Computed values

[r²SCAN+rVV10 with HSE06 band edges] Fm-3m Ag(111) on Pna21 CdP2(100), fit 2 (remark: this method failed a lab check: a barrier's change between two metals on one substrate): n-type Schottky barrier height = 1.16 eV, p-type Schottky barrier height = 0.955 eV; vs measured: Ag on CdP2: Schottky barrier for electrons 1.03 eV (single crystal, 2e+16 carriers per cm³, n-type, metal deposited in vacuum, cleaved surface)
[r2SCAN] Ti₅CN₄ [R3̄m, No. 166]: modulus of elasticity in shear = 205 GPa, E-modulus = 497 GPa; vs measured: Ti5CN4 (alloy, Fm-3m): Young's modulus 451 GPa (298 K, sound velocity)
[r²SCAN+rVV10 with HSE06 band edges] Ag₃Sn(100) on top of BaTe₂(101) (remark: this method failed a lab check: a barrier's change between two metals on one substrate): n-type Schottky barrier height = 0.760 eV, p-type Schottky barrier height = 0.319 eV
[r²SCAN+rVV10 with HSE06 band edges] PrSF(001)/Ge(100) heterostructure (remark: 4f levels left out): VBM of PrSF relative to Ge = -2.46 eV, CBM of PrSF relative to Ge = -1.06 eV
[r²SCAN+rVV10 with HSE06 band edges] BaBiO₃(201̄)/PtS₂(0001) heterostructure: VBM of BaBiO₃ relative to PtS₂ = 0.607 eV, CBM of BaBiO₃ relative to PtS₂ = -0.00483 eV
[r²SCAN+rVV10 with HSE06 band edges] SnSe(010) (Cmcm)/ZnTe(110) heterostructure, fit 2: VBM of SnSe relative to ZnTe = 0.727 eV, CBM of SnSe relative to ZnTe = -0.818 eV
[HSE06 + SOC] In0.0625Al0.9375As/Zn0.9375Mg0.0625Se on GaAs(110) (remark: this method failed a lab check: barrier for electrons): CBM of Zn₀.₉₃₇₅Mg₀.₀₆₂₅Se relative to In₀.₀₆₂₅Al₀.₉₃₇₅As = -0.180 eV
[r²SCAN+rVV10] Ni₂Si(001) on SiO₂(100) (I4̄2d), fit 2: shortest interatomic distance across the interface = 1.68 Å
[r²SCAN+rVV10] Ag(111) on CaNb₂O₆(100) (remark: this method failed a lab check: work of separation): work of separation W_sep = 0.494 J m-2
[r²SCAN+rVV10 with HSE06 band edges] PdS₂/MoSeS heterobilayer: CBM of PdS₂ relative to MoSeS = 0.333 eV
[r²SCAN+rVV10 with HSE06 band edges] HfW₂(110) on top of LaGaO₃(001) (remark: this method failed a lab check: a barrier's change between two metals on one substrate): n-type Schottky barrier height = 1.67 eV, p-type Schottky barrier height = 3.84 eV
[HSE06 + SOC] In₀.₁₂₅Ga₀.₈₇₅As/Al₀.₇₅Ga₀.₂₅As₀.₃₇₅P₀.₆₂₅ heterojunction on GaAs(001): CBM of Al₀.₇₅Ga₀.₂₅As₀.₃₇₅P₀.₆₂₅ relative to In₀.₁₂₅Ga₀.₈₇₅As = 0.110 eV, VBM of In₀.₁₂₅Ga₀.₈₇₅As relative to Al₀.₇₅Ga₀.₂₅As₀.₃₇₅P₀.₆₂₅ = 0.673 eV, calculated band gap E_g of In₀.₁₂₅Ga₀.₈₇₅As = 1.09 eV, calculated band gap E_g of Al₀.₇₅Ga₀.₂₅As₀.₃₇₅P₀.₆₂₅ = 1.87 eV
[r²SCAN+rVV10 with HSE06 band edges] NiSi₂(110) on top of cubic C(100), fit 3 (remark: this method failed a lab check: a barrier's change between two metals on one substrate): n-type Schottky barrier height = 4.47 eV, p-type Schottky barrier height = 0.836 eV
[r²SCAN+rVV10 with HSE06 band edges] ScAl₃N₄(010) [wurtzite (11-20)]/NiSi₃P₄(101) heterostructure: VBM of ScAl₃N₄ relative to NiSi₃P₄ = -2.46 eV, CBM of ScAl₃N₄ relative to NiSi₃P₄ = 1.66 eV
[r²SCAN+rVV10] Pmmn Cu3Ge(001) on P63mc GaN(10-10) (remark: this method failed a lab check: work of separation): work of separation W_sep = 1.66 J m-2
[r²SCAN+rVV10 with HSE06 band edges] NiSi(001) on top of Ba₂PCl(101̄4), fit 2 (remark: this method failed a lab check: a barrier's change between two metals on one substrate): n-type Schottky barrier height = 0.682 eV, p-type Schottky barrier height = 1.13 eV
[r²SCAN+rVV10 with HSE06 band edges] BaZrO₃(100)/PbF₄(001) heterostructure: VBM of BaZrO₃ relative to PbF₄ = 2.72 eV, CBM of BaZrO₃ relative to PbF₄ = 3.64 eV
[r²SCAN+rVV10] AgInO₂(011̄2) on HfSe₂(0001): work of separation W_sep = 0.449 J m-2, shortest interatomic distance across the interface = 2.97 Å, potential step due to the interface dipole = 0.307 eV
[r²SCAN+rVV10 with HSE06 band edges] Al(100) on top of YF₃(010) (remark: this method failed a lab check: a barrier's change between two metals on one substrate): n-type Schottky barrier height = 3.09 eV, p-type Schottky barrier height = 7.22 eV
[r²SCAN+rVV10] I4/mmm In(001) on I-4 Ni3P(110), fit 2: work of separation W_sep = 1.91 J m-2, shortest interatomic distance across the interface = 2.50 Å, contact potential = -0.800 eV
[r²SCAN+rVV10 with HSE06 band edges] Ni(111)/olivine-type BeAl₂O₄(101): n-type Schottky barrier height = 4.73 eV
[r²SCAN+rVV10] PtTe₂/MoO₃ heterobilayer (remark: unreliable, as it has next to no gap): adhesion energy = 16.5 meV Å⁻², d_int = 3.09 Å
[r²SCAN+rVV10 with HSE06 band edges] CaO(100)/Li₂O(111) heterostructure: VBM of CaO relative to Li₂O = 0.338 eV, CBM of CaO relative to Li₂O = -1.02 eV
[r²SCAN+rVV10] In(101) on Bi(0001): work of separation W_sep = 0.599 J m-2, shortest interatomic distance across the interface = 3.15 Å, contact potential = -0.137 eV